Within PBE, AlTaO4 (I-4m2) is found to have an average volume per atom of 11.8 Å³ per atom. Measurements on AlTaO4 (C2/m) find a volume of 11.73 Å³/atom (diffraction).
Sr3CdFe2O6 (C2/m) (under biaxial strain of +1.6% in the (100) plane, other dimensions fixed) was studied in PW91, where its maximum local spin moment equals 3.187 Bohr magnetons, its ΔE vs. the undeformed cell equals 5.854 meV per atom and its mean in-plane stress (negative in compression) equals 3.868 GPa.
Within PBEsol, rock-salt CsCl (Fm-3m) (+1% uniaxial strain along [110]) is found to have an ε(0) of 6.1. Measurements on unstrained CsCl (Pm-3m) find a static permittivity of 7.2 (table mostly at 300 K).
Within RPBE+D3, SnO2 (P3221) is found to have a theoretical bandgap energy of 1.92 eV. In the lab, SnO2 (tetragonal) shows a band gap of 3.6 eV (bulk value).
SnTiSi2O8 (Pmmm) was studied in PBE, where its average volume per atom equals 9.9 Å³ per atom.
ordered NbAs0.25P0.75 (C2) (+2.4% [010] uniaxial strain) was studied in PBE, where its cell length a equals 4.749 angstrom, its cell parameter along the b axis equals 11.78 angstrom, its cell length c equals 4.749 angstrom, its theoretical density equals 6.742 g cm⁻³, its average nearest-neighbor distance equals 2.557 angstrom and its smallest first-neighbour distance of phosphorus equals 2.546 angstrom.
Within PBE, PbZrO3 (Amm2) (+1.2% biaxial strain in the (001) plane) is found to have a ΔE vs. the undeformed cell of 3.191 meV per atom and a mean in-plane stress (negative in compression) of 2.885 GPa.
InAlZnO4 (R3m) was studied in HSE06, where its theoretical E_g (direct) equals 3.603 eV.
Within LDA, BaSrZrSnO6 (F-43m) (+2.4% biaxial strain in the (001) plane, other dimensions held) is found to have a theoretical E_g (direct) of 3.739 eV.
Ni2Cu3Al3 (C2/m) (under biaxial strain of +3% in the (010) plane, other dimensions fixed) was studied in PBEsol, where its theoretical bandgap energy equals 0.00 eV.
ordered Ge0.5Sn0.5O2 (Pmn2_1) was studied in rigid-ion Morse (force field), where its average volume per atom equals 10.6 Å³ per atom.
Pb2HfSnO6 (P4/mmm) (at 15 GPa) was studied in r2SCAN (remark: doubtful), where its electron effective mass equals 0.28 m_e.
WTiSi4 (Cmme) was studied in PBE, where its density of states within about 0.4 eV of the Fermi energy equals 0.341 states/eV per atom.
Within r2SCAN, ZrO2 (P4_2/nmc) (at 7.5 GPa) is found to have a softest optical mode frequency at q = 0 (negative if unstable) of 149.2 1/cm.
A sheet of GaSe was studied in HSE06@PBE, where its theoretical E_g (direct) equals 2.680 eV.
CaSb2O6 (P-31m) (constrained to the PbSb2O6 lattice) was studied in HSE06, where its theoretical bandgap energy equals 4.30 eV. In the lab, unstrained CaSb2O6 (layered structure, P-31m) shows a band gap of 3.6 eV.